Ca₂N₈Si₅ (Cc) / Boltzmann equation in r2SCAN / coherence fraction κ_C/(κ_P + κ_C) at 300 K from r2SCAN BTE calculations 11.07 % / lattice thermal conductivity anisotropy ratio κ_max/κ_min at 300 K (BTE, r2SCAN) 1.69 / κ_lat along the lowest-conductivity axis (T = 300 K, BTE, r²SCAN) 4.45 W/(m K) / mean relative phonon linewidth at 300 K (BTE, r2SCAN) 1.28 % / average lattice thermal conductivity at 300 K (r2SCAN) 6.25 W/(m K)
SbSc₂Te (R3̄m) / r2SCAN meta-GGA / density 5.51 g/cc / formation energy ΔE_cp relative to the most competing phases 34 meV/atom / E_coh 4.44 eV atom⁻¹ / DOS at E_F 0.53 per eV per atom
CoO2 (C2/m) / r2SCAN+U / modulus of elasticity in shear 50 GPa / E-modulus 133 GPa
AsHMn₃ (P4/mmm) / r2SCAN meta-GGA / density 6.86 g/cc / formation energy ΔE_cp relative to the most competing phases 77 meV/atom / E_coh 3.14 eV atom⁻¹ / DOS at E_F 0.27 per eV per atom
MgCd2S3 (Cmc21) / strained cells' levels (r2SCAN, without spin-orbit coupling) / deformation potential Ξ of the conduction band 3.5 eV
copper gallium fluoride (CuGaF₆) (R3̄) / r2SCAN+U / density 4.63 g/cc / formation energy ΔE_cp relative to the most competing phases 14 meV/atom
Ca2PtO4 (I4/mmm) / r2SCAN+DMFT at 600 K with no U on the anions, paramagnetic, from the conductivity under 0.5 eV / plasma energy from the DMFT conductivity integrated up to 0.5 eV 1.29 eV
alpha-gadolinium molybdate / r2SCAN+U / V/N 13.8 Å³ per atom [expt.: volume = 13.74 Å³/atom (300 K, diffraction)]
cerium thorium oxide (CeTh₃O₈) (R3̄m) / r2SCAN+rVV10 / bulk elastic modulus 201 GPa
strontium neodymium silicide (SrNdSi₄) (I4̄m2) / r2SCAN with the coupling to phonons / r2SCAN electronic specific heat coefficient γ, including any spin-orbit correction 7.58 mJ/(mol K²)
Hg2GeSiAs4 (I-4), (103) surface / r2SCAN+rVV10 / surface energy 0.69 J/m2
P₄O₆ (phosphorus trioxide) (P2₁/m) / r2SCAN+rVV10 / formation energy -1.63 eV atom⁻¹ [expt.: formation enthalpy = -1640.1 kJ/mol, or -1.6998 eV/atom (298 K)]
strontium thorium nitride (SrThN₂) (R3̄m) / r2SCAN meta-GGA / modulus of elasticity in shear 72 GPa / E-modulus 181 GPa
Sr-Zn-In compound Sr₃ZnIn (P2₁/m), (001) face / r2SCAN meta-GGA / work function Φ 2.49 eV
AlSSbZn (R3m) / TASK / theoretical min. direct gap minus E_g (TASK mGGA) 0.00 eV
příbramite (copper antimony diselenide) / a photodiode's simulation (drift-diffusion, with HSE06's gap and AMSET on r2SCAN's bands) / bandwidth (BW) as a photodiode 1.97 GHz / product of 3 dB bandwidth and QE 1.97 GHz / photocurrent density at saturation 297.5 A/cm² / photodiode quantum efficiency (QE) at 780 nm 100 %
lithium thallium oxide (LiTl₅O₈) (F4̄3m), (100) face / r2SCAN meta-GGA / surface energy 0.59 J/m2
ordered GeTe₀.₇₅Se₀.₂₅ (101̄4) (R3m) / r2SCAN meta-GGA / surface energy 0.20 J/m2
BaGe₃O₉Sn (P6̄c2) / r2SCANh / V/N 15.2 Å³ per atom [expt.: volume = 15.04 Å³/atom (diffraction)]
Pb2Sn2As3 (R-3m) / rev-vdW-DF2 / V/N 27.2 Å³ per atom
samarium manganese titanium oxide (Sm₂MnTiO₆) (P2₁/c) / derived from Berry phases for the Born charges (r2SCAN+U) / largest principal value of Z*(Ti) 5.79 e
Zn₃V₂O₈ (zinc orthovanadate) (Cmce) / r2SCAN meta-GGA / lattice thermal conductivity along the a axis at 300 K from the Boltzmann transport equation with r2SCAN 3.05 W/(m K) / lattice thermal cond. κ_latt ∥ b (T = 300 K, r2SCAN, Boltzmann eq.) 3.03 W/(m K) / r2SCAN BTE lattice thermal conductivity along c at 300 K 3.81 W/(m K) / r2SCAN BTE mean free path Λ_50 at 50% thermal conductivity accumulation at 300 K 32.5 nm / lattice contribution to the thermal conductivity at 300 K (directional average, single isotope per element, r2SCAN + BTE) 3.31 W/(m K) / four-phonon scattering rate of heat-carrying phonons normalized to their total rate at 300 K (Boltzmann equation, r2SCAN functional) 9.5 %
SrAl₂S₄ (strontium thioaluminate) (R3̄m) / r2SCAN+rVV10 / density 2.75 g/cc / formation energy ΔE_cp relative to the most competing phases 245 meV/atom / E_coh 4.57 eV atom⁻¹
Sm3Co6Sn5 (Immm) / r2SCAN, with independent particles / extinction coefficient k of the film at 193 nm 2.34 / n_film(193 nm) 1.57 / film thickness required to reach an optical density of 3 at 193 nm 46 nm